Simulation summary

sodium tetrafluoroborate in I4<sub>1</sub>/a
functional: r²SCAN
formation enthalpy: -3.16 eV/atom
observed: NaBF4 (Cmcm): formation enthalpy -1844 kJ/mol (298.15 K, National Bureau of Standards critical evaluation of thermochemical measurements)

molybdenum tetraboride in R-3m
functional: anisotropic Eliashberg theory in r²SCAN
anisotropic Eliashberg T<sub>c</sub> (r2SCAN): 0.0 K